Simulation summary

We ran DFT-HSE06 on rock salt scandium monoantimonide in Fm3̄m, cubic and found that its calculated Eg is 0.00 eV.
When HfTiC in R3m is calculated with PET-MAD-S 1.6 (machine-learned potential), the cell volume per atom is 14.7 Å³/atom.
When Th2Cu in I4/mcm is calculated with BLYP (remark: doubtful), the N(E) within ~0.2 eV of EF is 1.167 states/eV per atom.
We ran DFT-PBE on In₃V₃As₈ in Pm, monoclinic and found that its cell volume per atom is 24.8 Å³/atom.
When In₃GaTe₂Se₂ in P3m1, trigonal (under biaxial strain of +3% in the (0001) plane) is calculated with PBE+D3(BJ), the strain along the (0001) plane normal is -2.608 %.
When In2GaAlO6 in P-6m2 (+3% shear strain between [0001] and [11-20]) is calculated with DFT-PBE (remark: doubtful), the hole effective mass (harmonic mean over directions) is 1.862 m_0.
We ran DFT-PBE on In₂PAs in P3m1, trigonal (remark: doubtful) and found that its C44 is 22.21 GPa, its polycrystalline Poisson's ratio ν (Hill average) is 0.292, its hardness (Vickers, empirical estimate) is 3.875 GPa, its longitudinal acoustic velocity (polycrystalline average) is 4.195 km/s, its transverse acoustic velocity vT in polycrystalline form is 2.272 km/s and its Debye temperature from elastic constants is 248.5 K.
In the lab, Fe (Im-3m) at ambient pressure shows a longitudinal speed of sound of 5.95 km/s (polycrystal, 295 K) and a transverse speed of sound of 3.23 km/s (293 K, isotropic solid). In the lab, Fe (α, bcc, Im-3m) at ambient pressure shows a Debye temperature of 467 K. When bcc elemental iron (at a pressure of 2 GPa) is calculated with MACE-MPA-0 (machine-learned potential), the longitudinal acoustic velocity (polycrystalline average) is 6.566 km/s, the transverse acoustic velocity vT in polycrystalline form is 3.581 km/s and the Debye temperature from elastic constants is 522.5 K.
In experiments on Ni (Fm-3m), the volume is 10.94 Å³/atom (293 K, diffraction). When Ni in Fm-3m is calculated with DFT (LDA), the cell volume per atom is 10.1 Å³/atom.
We ran DFT-PBEsol on Ba₃Mn₂O₈ (barium hypomanganate) in R3̄m, rhombohedral (+1% [0001] uniaxial strain) and found that its maximum local spin moment is 1.574 Bohr magnetons, its E_strain is 0.487 meV per atom and its uniaxial normal stress (compression negative) is 1.150 GPa.
When Al₅P₂As₂Sb in R3m, rhombohedral is calculated with GFN1-xTB (tight binding), the cell volume per atom is 22.1 Å³/atom.
We ran PET-OMAD-S (machine-learned potential) on Ag₃Cu₃Sn₂ in Pm, monoclinic (under biaxial strain of -2% in the (001) plane) and found that its E_strain is 3.653 meV per atom and its avg. in-plane stress (+ = tension) is -1.865 GPa.